Calculations on AlInNi<sub>2</sub> (P4/mmm) with PW91 yield a D(E) averaged from about 0.2 eV below to about 0.2 eV above E<sub>F</sub> of 0.445 states/eV per atom and a Fermi-surface average of v<sub>F</sub> of 6.992 10⁵ m/s.

With MACE-MPA-0+D3(BJ) (machine-learned potential), we obtain for In2Si2O7 (C2/m) a ΔE<sub>f</sub> of -2.5 eV atom⁻¹.

Calculations on CuNaSe (P4/nmm) with PBEsol yield a unit-cell edge length a of 4.021 Å, a unit-cell edge length c of 6.810 Å, a density of 4.992 g/cm^3, an average nearest-neighbour interatomic distance of 2.658 Å, a shortest center-to-vertex distance in the Se coordination polyhedron of 2.509 Å and a d<sub>max</sub> from Se to its first coordination shell of 2.509 Å. Measurements on it find a = 4.1, c = 6.82 Å (diffraction).

With PBE, we obtain for Fe<sub>7</sub>Ge<sub>4</sub> (P-6m2) ((11-20) plane strained biaxially by +1%) a mean atomic volume of 13 Å^3/atom.